Computed values

Ti2Sn [#189] | optPBE-vdW | average volume per atom 19.0 Å3/atom; vs experimental value: Ti2Sn (P63/mmc): volume 17.81 Å³/atom (diffraction)
TiSnPtS6 [#146], at 8 GPa | r²SCAN+D3(BJ)+SOC | average volume per atom 17.9 Å3/atom
CuCdGaTe3 [#8] | GGA-PBEsol | average volume per atom 29.1 Å3/atom
Fr2CuAgSO3 [Cm] | r²SCAN | average volume per atom 28.0 Å3/atom
ordered InAs0.25P0.75 [#8] | r²SCAN | average volume per atom 26.4 Å3/atom
Fe2Ni3Pt [#123] | HSEsol (remark: doubtful: it relaxed to a cell whose proportions differ from the given one's by over 8%) | average volume per atom 12.0 Å3/atom
BeO [P42/mnm] | rSCAN | average volume per atom 7.1 Å3/atom; vs experimental value: volume 6.97 Å³/atom (diffraction)
Au2ZnSnS3Te [#8] | GGA-PBEsol | average volume per atom 23.9 Å3/atom
RuPdP [#216] | MS0 | average volume per atom 14.1 Å3/atom
Cs2TeBr4I2 [#139] | PET-OMat-S (machine-learned potential) | average volume per atom 43.9 Å3/atom
Cs2SeF2Cl4 [#139] | r²SCAN+D3(BJ)-ATM | average volume per atom 28.2 Å3/atom
In4Bi [#164], -1.6% uniaxial strain along [1-100] | DFT-LDA | average volume per atom 26.2 Å3/atom
TiGeO4 [I-4m2], -1% biaxial strain in the (001) plane | HSE | average volume per atom 10.8 Å3/atom
Ti2RuPtGa2 [#187] | GGA-PBEsol | average volume per atom 14.6 Å3/atom
Li2BiSbSe4 [P2/m] | MACE-MPA-0 (machine-learned potential) | average volume per atom 24.1 Å3/atom
AlAs (aluminum arsenide) | MACE-MPA-0 (machine-learned potential) | average volume per atom 23.4 Å3/atom; vs experimental value: volume 22.67 Å³/atom (diffraction)
HfNb2N [#129] | r²SCAN | average volume per atom 15.1 Å3/atom
La3CoSn [#221], +0.8% biaxial strain in the (111) plane | HSE | average volume per atom 29.7 Å3/atom
wurtzite InAs [P63mc], +1.6% uniaxial strain along [0001] | rev-vdW-DF2 | average volume per atom 29.9 Å3/atom; vs experimental value: unstrained InAs (F-43m): volume 27.79 Å³/atom (diffraction)
Be2SnGeAs4 [#82], +2% biaxial strain in the (001) plane | r²SCAN | average volume per atom 21.5 Å3/atom
HgInAsSe [#8] | N12 | average volume per atom 28.8 Å3/atom
BaLa3Al8 [#156] | GGA-PBEsol | average volume per atom 22.5 Å3/atom
Y2PtCu [#225] | mBEEF | average volume per atom 20.9 Å3/atom
HfNbO4 [#119], at 16 GPa | GGA-PBEsol | average volume per atom 11.9 Å3/atom